ordered In1.5Ga0.5O3 [Ia-3], (332) facet by r2SCAN -> E_surf 1.13 J m-2
BiLi2SbO6 [C2] by HSE06 -> average volume per atom 12.2 Å3/atom
PdBa2H4 [P21/m] by r2SCAN+rVV10 -> shear modulus of elasticity 15 GPa, Young modulus 39 GPa
alpha-Y2Si2O7 by PBE0 -> average volume per atom 11.9 Å3/atom [measured: volume = 11.89 Å³/atom (diffraction)]
WTi3P2O12 [R-3c] by HSE06 -> calculated Eg (direct) 2.97 eV, density 3.54 g/cm^3, decomposition energy ΔEd (compound minus competing phases) 330 meV/atom
SiAs4Te7 [P-3m1] by r2SCAN+D4 -> heat of formation 0.05 eV per atom
WO3 [I-42d] by HSE06 -> calculated band gap 4.09 eV [measured: WO3 (P21/c): band gap = 2.6 eV]
Rb4Ir4Pt4Ge3SiAs4 [C2] by r2SCAN -> average volume per atom 23.1 Å3/atom